First-principles data

Q: What does DFT (r2SCAN) give for ordered KMg0.5Zn0.5As [Ibam, no. 72]?
A: The r2SCAN high-frequency relative permittivity is 6.83.

Q: What does DFT (r2SCAN) give for the (001) surface of W2MoZn [P4/nmm, no. 129]?
A: The electron work function is 4.3 eV.

Task: estimate the DFT (r2SCAN) result for V15OsB16 [Pm, no. 6].
Answer: total magnetic moment per atom 0.0 Bohr magnetons per atom

Task: estimate the r2SCAN+rVV10 result for the (010) surface of Cs2CuAu2 [Cmce].
Answer: surface energy σ 0.2 J m⁻²

Task: estimate the RPBE result for the (110) surface of ScHf2Ge4VSe12 [C2, no. 5] (remark: relaxed again to an a axis 9% longer than its try's).
Answer: RPBE ΔE_ads(*H) 0.00 eV, DFT-RPBE OH adsorption energy -0.06 eV and RPBE ΔΔE_ads (H − OH) 0.06 eV

Task: estimate the DFT (r2SCAN) result for Ca2AuN [Cmcm, no. 63].
Answer: density ρ 6.16 g/cm^3, formation energy ΔEcp relative to the most competing phases -39 meV/atom, cohesive energy 4.02 eV atom⁻¹ and D(EF) 0.07 per eV per atom

Q: What does the study of doping limits (r2SCAN, against HSE06's band edges) give for Cd4Al6O13 [I-43m, no. 217]?
A: The p-type pinning energy relative to the VBM is 1.43 eV and the n-type doping limit below the conduction band minimum is -1.20 eV.

Q: What does r2SCAN+rVV10 give for InGeAsS [P6_3mc, no. 186]?
A: The heat of formation is -0.4 eV atom⁻¹.

Task: estimate the DFT (r2SCAN) result for Fe5Ni4 [I4/mmm, no. 139].
Answer: modulus of rigidity 72 GPa and Young's modulus of elasticity 193 GPa

Task: estimate the DFT (r2SCAN) result for Sc7C5 [C2/m, no. 12].
Answer: compression modulus 129 GPa

Q: What does r2SCAN+rVV10 give for GeNb2Te4 [P2_1/c, no. 14]?
A: The cell volume per atom is 27 A^3/atom.

Q: What does a learned potential give for Hf6W3Mo2Re6Zn [R-3m] (pair: Re W)?
A: The lowest two-atom swap energy from a machine-learned potential (MLIP-relaxed cells, no DFT relaxation) is -0.14 eV and the machine-learned potential energy difference, lowest competing ordering minus the given structure, in cells relaxed by that potential and not by DFT (smallest cells, or any size if clearly below that structure) is -8 meV/atom.

Task: estimate the DFT (LDA) result for h-BN-type ZnO [P63/mmc].
Answer: total magnetic moment per atom 0.0 Bohr magnetons per atom
In experiments on ZnO (P63mc), the saturation moment per atom is 0.0045 μB (298 K, defect-induced, 480 nm sputtered oxygen-tuned film; thicker films diamagnetic, SQUID magnetometry).

Q: What does DFT (r2SCAN) give for CaCu3AlSi [P2/m, no. 10]?
A: The compression modulus is 104 GPa.

Q: What does r2SCANh give for beta-TeO3?
A: The calculated Eg is 2.9 eV.
Measurements on it find a band gap of 3.25 eV (VF3-type rhombohedral (phase I, beta-TeO3), powder).

Task: estimate the DFT (r2SCAN) result for the (211) surface of Ta2WAu [P42/mmc].
Answer: r2SCAN molecular adsorption energy of H2O -1.25 eV

Task: estimate the DFT (r2SCAN) result for WO3 [P-3, no. 147].
Answer: total magnetic moment per atom 0.0 Bohr magnetons per atom

Task: estimate the r2SCAN+rVV10 result for CsSrMgF5 [P4/nmm, no. 129].
Answer: cell volume per atom 15 A^3/atom

Task: estimate the DFT (r2SCAN) result for Cs2Ba4CuZn4Ge4Si25 [I-4, no. 82].
Answer: formation energy ΔEcp relative to the most competing phases 24 meV/atom and D(EF) 0.27 per eV per atom

Q: What does r2SCAN+rVV10 give for Pt3Rh4Se11S2 [P3]?
A: The heat of formation is -0.4 eV atom⁻¹.

Q: What does DFT (r2SCAN) give for BaW4B4 [I-42m, no. 121]?
A: The modulus of rigidity is 36 GPa and the Young's modulus of elasticity is 88 GPa.

Task: estimate the HSEsol result for Mg8InTe6Se3 [P1, no. 1].
Answer: calculated Eg 1.4 eV

Q: What does r2SCAN+U give for LiLa2FeO6 [Pmna]?
A: The density ρ is 6.30 g/cm^3, the formation energy ΔEcp relative to the most competing phases is 109 meV/atom and the D(EF) is 0.08 per eV per atom.

Task: estimate the DFT (r2SCAN) result for Na3LaH2O2 [Pmma, no. 51].
Answer: density ρ 3.35 g/cm^3, formation energy ΔEcp relative to the most competing phases 40 meV/atom and cohesive energy 3.74 eV atom⁻¹